| Crystal | Symmetry | Case | Functional | Remark | Result | experiment |
|---|---|---|---|---|---|---|
| t-LaVO4 | - | - | vdW-DF-cx | without LO-TO splitting | ω_max(Γ) 867 cm-1 | LaVO4 (monazite, P21/c): highest zone-centre phonon = 881 cm⁻¹ (infrared) |
| tetragonal EuFCl | P4/nmm | - | PBEsol+U | - | net spin moment 2.33 Bohr magnetons per atom | - |
| tetragonal PdO | P4_2/mmc | - | hybrid DFT (HSE06) | - | calculated electronic band gap 0.96 eV | band gap = 0.8 eV |
| RbGeSbBr6 | P312 | +1% uniaxial strain along [0001] | DFT (r2SCAN) | - | calculated lowest direct band-gap energy E_dir 3.008 eV | - |
| tetragonal Sn2C3 | I-4m2 | - | TM | - | electronic density of states near the Fermi level (within about 0.2 eV) 0.075 states/eV per atom | - |
| cubic YMgLa2 | Fm-3m | - | hybrid DFT (HSE06) | - | E_form -0.01 eV atom⁻¹ | - |
| monoclinic AlNbO4 | C2/m | - | r2SCAN+D3(BJ)-ATM | - | average volume per atom 11.7 Å³/atom | - |
| Cu3As2O8 | P-1 | - | hybrid DFT (HSE06) | not the ground state; without LO-TO splitting | ω_max(Γ) 904 cm-1 | - |
| hexagonal ZrCu5 | P6/mmm | - | HISS+SOC | - | calculated electronic band gap 0.00 eV | - |
| rhombohedral ZrS2 | R-3m | (0001) plane strained biaxially by -1% | PBEsol on HSE06 bands with spin–orbit coupling | - | direction-averaged μe at 300 K 45.52 cm²/Vs; 300 K electron mobility averaged within the strain plane 55.06 cm²/Vs; μe at 300 K (⊥ strained plane) 26.45 cm²/Vs; μh (300 K, directional average) 24.62 cm²/Vs; average μh in the strain plane at 300 K 12.32 cm²/Vs; μh,⊥ (⊥ to strained plane, T = 300 K) 49.21 cm²/Vs | ZrS2 (C6 (CdI2 type), P-3m1): electron mobility = 4.3 cm²/(V s) (single crystal, 1.1e+18 carriers per cm³, in the basal plane, 298 K, Hall mobility, n-type) |
| tetragonal TaPd2In | P4/mmm | - | hybrid DFT (HSE06) | - | elastic constant C13 145.9 GPa; elastic constant C33 221.2 GPa; elastic constant C44 87.89 GPa; Poisson's ratio (Voigt–Reuss–Hill average) 0.360; vL (polycrystal) 4.308 km s⁻¹; aggregate shear-wave velocity VS 2.012 km s⁻¹ | - |
| hexagonal Hf4AlSiC2 | P-6m2 | cell parameters taken from Ti4AlSiC2 | DFT (r2SCAN) | - | electronic density of states near the Fermi level (within about 0.2 eV) 0.305 states/eV per atom | - |